Calculated properties

When a sheet of BiTeI (-0.75% biaxial strain in its plane) is calculated with PBEsol+D3 (remark: doubtful), the ionization potential is 5.49 eV.

When orthorhombic Ti2Mo3Co3 in #38 is calculated with PET-OMat-S (machine-learned potential) (remark: without LO-TO splitting), the highest zone-center phonon frequency is 297 cm⁻¹.

We ran DFT (PBE) on orthorhombic vanadium trifluoride oxide in #30 (biaxial ε∥ = +1.5%, (100) plane) (remark: doubtful) and found that its mean electron effective mass is 5.55 electron masses.

We ran PBE0 on a sheet of WMoTe4 and found that its electron affinity is 3.27 eV.

When orthorhombic MgInAlO4 in #74 (biaxial ε∥ = -0.75%, (001) plane) is calculated with DFT (r2SCAN), the mean electron effective mass is 0.33 electron masses.

We ran PET-OMat-S (machine-learned potential) on NiZnS2 in C2/m and found that its bulk modulus is 58 GPa.

We ran DFT (PBE) on orthorhombic Ca2ZnO3 in #71 (biaxial ε∥ = +1.2%, (001) plane) and found that its longest distance from O to its first shell of neighbours is 2.427 Å and its strain normal to the (001) plane is -0.712 %.

We ran DFT (r2SCAN) on WReS3Se in P3m1 and found that its density of states within about 0.2 eV of the Fermi level is 0.354 states/eV per atom, its spin polarisation near the Fermi level is 61.61 % and its largest spin moment on one atom is 0.687 μB.

When Ba2NbZrO6 in P4/mmm is calculated with DFT (PBE), the density of states at the Fermi level is 0.220 states/eV per atom.

When YScInN3 in Cmmm is calculated with rSCAN (remark: doubtful), the hole mass (harmonic mean over directions) is 0.607 m_e.

When trigonal TiNbMoN3 in #156 is calculated with SevenNet-0 (machine-learned potential), the lowest optical phonon at the zone centre (negative if imaginary) is 88.25 cm⁻¹.

We ran PW91 on tetragonal Sr2GaNbO6 in #123 (strained +2.4% in shear between [100] and [001]) and found that its energy relative to the unstrained cell is 1.959 meV/atom and its shear stress is 2.009 GPa.

When cubic Ge3Sn in #225 is calculated with PW91, the density of states within about 0.2 eV of the Fermi level is 0.524 states/eV per atom and the mean Fermi velocity is 12.22 10⁵ m/s.

When tetragonal K2TaNbO6 in #123 (strained +3.6% in shear between [001] and [100]) is calculated with r²SCAN+D3(BJ)-ATM, the energy relative to the unstrained cell is 5.381 meV/atom and the shear stress is 3.784 GPa.

When cubic indium(II) sulfide in #225 is calculated with DFT (PBEsol), the density of states within about 0.2 eV of the Fermi level is 0.490 states/eV per atom and the mean Fermi velocity is 7.774 10⁵ m/s.

We ran DFT (PBE) on orthorhombic HfGeZr2S8 in #21 and found that its volume is 24.5 Å³ per atom.

When trigonal NbCr2Ta3C6 in #143 is calculated with DFT (PBEsol), the density of states within about 0.4 eV of the Fermi level is 0.473 states/eV per atom.

We ran DFT (r2SCAN) on trigonal TaW3Mo2N6 in #156 and found that its volume is 10.3 Å³ per atom.

We ran DFT (LDA) on trigonal YAl2Ge2 in #164 and found that its volume is 19.7 Å³ per atom. As measured, YAl2Ge2 (P-3m1) has a volume of 20.52 Å³/atom (diffraction).

We ran PET-OMAD-S (machine-learned potential) on orthorhombic W5GeSi9 in #44 (-1.2% [010] uniaxial strain) and found that its volume is 13.4 Å³ per atom.

When ScBiTi2O6 in R3 is calculated with r²SCAN+rVV10, the net magnetic moment is 0.20 μB per atom.

We ran DFT (PBE) on hexagonal LiRuN in #186 and found that its lowest optical phonon at the zone centre (negative if imaginary) is 50.43 cm⁻¹.

When monoclinic Ba8NBi4F in #12 is calculated with AM05, the volume is 37.8 Å³ per atom.

When pyrite-type magnesium difluoride is calculated with revPBE+D3(BJ), the volume is 10.6 Å³ per atom. In the lab, MgF2 (P42/mnm) shows a volume of 10.88 Å³/atom (diffraction).

We ran DFT (PBE) on In2TeS in R-3m and found that its volume is 27.4 Å³ per atom.

We ran DFT (PBEsol) on monoclinic InAlSe3 in #8 and found that its formation energy is -0.61 eV per atom.

When hexagonal MoWS4 in #187 (biaxial ε∥ = -1%, (0001) plane) is calculated with optB88-vdW, the volume is 18.2 Å³ per atom.

When cubic manganese ditelluride in #205 (biaxial ε∥ = +1.5%, (110) plane) is calculated with MACE-MPA-0 (machine-learned potential), the volume is 25.7 Å³ per atom. In experiments on unstrained MnTe2 (Pa-3), the volume is 27.89 Å³/atom (diffraction).

When tetragonal hafnium disilicide in #139 is calculated with DFT (r2SCAN), the lowest optical phonon at the zone centre (negative if imaginary) is 169.7 cm⁻¹.

When rhombohedral PZT 60/40 in #160 (+2.4% (0001) biaxial strain, out-of-plane dimension fixed) is calculated with DFT (PBE), the computed band gap is 2.68 eV.

We ran PET-OMat-S (machine-learned potential) on rhombohedral C4Si in #166 and found that its volume is 7.6 Å³ per atom.

We ran DFT (PBEsol) on tetragonal FePt2Ni3 in #123 and found that its net magnetic moment is 0.86 μB per atom.